Computed values

Within r2SCAN, ZnAuRhLa2 (P21/m) is found to have a V/N of 24.0 Å³/atom.
Within r²SCAN+U, Mn2GeO4 (Imma) is found to have a V/N of 11.4 Å³/atom.
Within r2SCAN, Rb3As5O9 (P31m) is found to have a V/N of 20.8 Å³/atom.
PdNiLa2 (Amm2) was studied in r2SCAN, where its V/N equals 24.3 Å³/atom.
Within r2SCAN, Sn4Pt2Pd (C2/m) is found to have a V/N of 21.6 Å³/atom.
Measurements on C2H13B11KNO (C2/m) find a volume of 9.93 Å³/atom (173 K, diffraction). C2H13B11KNO (C2/m) was studied in r²SCAN+rVV10, where its V/N equals 9.5 Å³/atom.
AuCo2FeN (P4/mmm) was studied in r2SCAN, where its V/N equals 11.4 Å³/atom.
Ir3Rh12Cr (P4/mmm) was studied in r2SCAN, where its V/N equals 13.8 Å³/atom.